Calculated properties

Compound & Symmetry & System & Theory & Remark & Result & experimental value \\
\hline
Hf3ZrCl8 & R3m & - & r2SCAN+rVV10 & - & harmonic average of the effective mass of holes over crystal directions 0.587 m₀ & - \\
HfTiSi & P-62m, no. 189 & - & PBEsol+DMFT & - & largest long-lived d-shell local moment in the paramagnetic state 0.069 μ_B; max. d-shell μ_inst 1.627 μ_B; ratio of the quasiparticle effective mass to the band mass 1.099 & - \\
Cu2InSnSb2 & R3m, no. 160 & - & DFT (PBEsol) & - & bulk modulus 74 GPa & - \\
Hf2MoPt & Fm-3m, no. 225 & - & r2SCAN meta-GGA & - & calculated band-gap energy 0.0 eV & - \\
VCu3 & Pm-3m, no. 221 & lattice parameters set to VIr3 values & WC & - & net magnetization 0.8 μB per atom & - \\
W3MoSe2Te6 & P3m1, no. 156 & - & PBE0 & - & calculated direct band gap 1.282 eV & - \\
Ta2Rh & I4/mcm & - & PET-OMat-S (machine-learned potential) & - & elastic stiffness c44 50.76 GPa; Hill-averaged Poisson ratio 0.382; isotropic aggregate V_P 4.420 km s⁻¹; speed of sound (shear waves, polycrystal) 1.929 km s⁻¹; elastic Debye temperature θ_D 251.0 K & - \\
FeSi & Pm-3m, no. 221 & ε_biax = +1% in the (110) plane & r2SCAN meta-GGA & doubtful & average electron speed at the Fermi level 1.514 10⁵ m/s & - \\
Ba2Cd2Au4ZnCu & C222, no. 21 & - & DFT (PBEsol) & - & bulk modulus 65 GPa & - \\
MgCdIn & F-43m, no. 216 & - & HSE12s & - & electronic density of states near the Fermi level (within about 0.4 eV) 0.352 states/eV per atom & - \\
Zn2HfO4 & Imma & - & DFT-LDA & - & calculated direct band gap 2.514 eV & - \\
K2SnTeO6 & R3, no. 146 & - & r2SCAN meta-GGA & without LO-TO splitting & highest phonon wavenumber at q = 0 (without LO–TO splitting) 673 cm^-1 & - \\
BaPt2As & I-42d, no. 122 & uniaxial strain ε = -1% along [110] & r2SCAN+SOC & - & strain energy 0.302 meV atom⁻¹; σ_uniaxial (tensile > 0) -0.354 GPa & - \\
MnO & P4_2/mmc, no. 131 & - & SevenNet-0 (machine-learned potential) & not the ground state & frequency of the lowest Γ-point optical mode (negative values denote imaginary frequencies) 92.52 cm^-1 & - \\
SrCr2C2 & I4/mmm, no. 139 & +1% (001) biaxial strain, out-of-plane dimension fixed & DFT (PBEsol) & - & frequency of the lowest Γ-point optical mode (negative values denote imaginary frequencies) 82.98 cm^-1 & - \\
YPO2S & P3m1, no. 156 & - & DFT (PBEsol) & - & harmonic average of the effective mass of holes over crystal directions 0.897 m₀ & - \\
Y3PtAg2 & P4/mmm, no. 123 & - & r2SCAN meta-GGA & - & unit-cell parameter a 3.558 angstrom; unit-cell edge length c 10.84 angstrom; theoretical density 8.199 g/cm3; mean nearest-neighbour distance 3.069 angstrom; average distance between Pt and its 8 nearest neighbours 3.023 angstrom & - \\
NbVN2 & Pmm2, no. 25 & SL with (m, n) = (1, 1) & DFT (PBEsol) & - & theoretical density 7.473 g/cm3; mean nearest-neighbour distance 2.113 angstrom; unit-cell parameter a 2.750 angstrom; b-axis lattice constant 2.838 angstrom; unit-cell edge length c 4.894 angstrom; average distance between Nb and its 6 nearest neighbours 2.168 angstrom & - \\
BeHgS2 & R3m, no. 160 & - & DFT (PBEsol) & - & speed of sound (shear waves, polycrystal) 2.206 km s⁻¹; elastic Debye temperature θ_D 274.3 K & - \\
Hf2TaVS4Se4 & C2/m, no. 12 & - & HSE06+D3(BJ) & - & volume 21 Å^3/atom & - \\
CSi3 & P-4m2, no. 115 & - & MS-PBEl & - & electronic density of states near the Fermi level (within about 0.2 eV) 0.081 states/eV per atom & - \\
Zn2N & Pnnm & on the lattice of Co2N & revTPSS & - & calculated band-gap energy 0.0 eV & - \\
ScAgTe2 & P-421m & - & HSE06 hybrid DFT & - & calculated band-gap energy 1.0 eV & - \\
Ca2PbBr6 & C2/m, no. 12 & - & evGW0@PBEsol & - & calculated direct band gap 5.096 eV & - \\
PdAuCuSn & P-1, no. 2 & - & DFT (PBEsol) & - & electronic density of states near the Fermi level (within about 0.4 eV) 0.424 states/eV per atom; maximum zone-centre vibrational frequency of the computational cell 187.5 cm^-1 & - \\
Zr2Ga & I4/mmm & - & optB86b-vdW & - & volume 20 Å^3/atom & Zr2Ga (I4/mcm): volume 20.39 Å³/atom (diffraction) \\
NiCu2Sn4 & C2/m, no. 12 & uniaxial strain ε = +2% along [001] & r2SCAN meta-GGA & - & electronic density of states near the Fermi level (within about 0.2 eV) 0.342 states/eV per atom; strain energy 2.410 meV atom⁻¹; σ_uniaxial (tensile > 0) 1.934 GPa & - \\
Al5Bi2AsSe3 & Pmm2, no. 25 & - & HSE06 hybrid DFT & - & enthalpy of mixing ΔH_mix from the Pmm2 end members Al5As3Se3 and Al5Bi3Se3 16.90 meV atom⁻¹ & - \\
Pb6S5Te & C2/m & - & PET-OMAD-S (machine-learned potential) & - & bulk modulus 50 GPa & - \\
NaAu2AlF6 & R-3, no. 148 & - & r2SCAN meta-GGA & - & static dielectric constant ε_0 10 & - \\
8H-ZnS & P6_3mc, no. 186 & +1.6% (11-20) biaxial strain, out-of-plane dimension fixed & r2SCAN meta-GGA & - & mean nearest-neighbour distance 2.355 angstrom; minimum first-shell distance around Zn 2.355 angstrom; longest Zn–neighbour distance in the first coordination sphere 2.367 angstrom & - \\
TiMoGe2Si2 & Amm2, no. 38 & - & SOGGA & - & calculated band-gap energy 0.0 eV & - \\